First-principles data

CdCuMnO4 [Cmcm] was studied in DFT (r2SCAN), where its largest on-site spin moment equals 2.550 Bohr magnetons.
ErNbO4 [I-4m2] (+2% biaxial strain in the (001) plane) was studied in hybrid DFT (HSE06), where its largest on-site spin moment equals 2.957 Bohr magnetons.
Within r2SCAN+rVV10, MoVSe4 [P-6m2] is found to have a largest on-site spin moment of 1.116 Bohr magnetons.
Within hybrid DFT (HSE06), HfVS4 [P-3m1] is found to have a largest on-site spin moment of 1.252 Bohr magnetons.
Within DFT-PBEsol, MnGeO3 ilmenite (+2% uniaxial strain along [0001]) is found to have a largest on-site spin moment of 4.279 Bohr magnetons, an E_strained − E_unstrained of 2.408 meV atom⁻¹ and a uniaxial tensile stress (negative in compression) of 3.889 GPa. In experiments on unstrained MnGeO3 (R-3), the ordered moment is 4.6 μB (for Mn, 4.2 K, time-of-flight neutron powder diffraction).
HfNbTi2O8 [Cmm2] (at 5 GPa) was studied in DFT (r2SCAN), where its largest on-site spin moment equals 0.388 Bohr magnetons.
Within DFT (r2SCAN), FeOF [Pmn2_1] (-3.6% biaxial strain in the (001) plane) is found to have a largest on-site spin moment of 3.959 Bohr magnetons and an average in-plane stress (tensile positive) of -6.975 GPa. Measurements on unstrained FeOF (tetragonal, P42/mnm) find an ordered moment of 4.8 μB (for Fe, neutron diffraction).
Co6Hg3Al2 [P6_3/mcm] was studied in DFT-PBE, where its largest on-site spin moment equals 1.620 Bohr magnetons.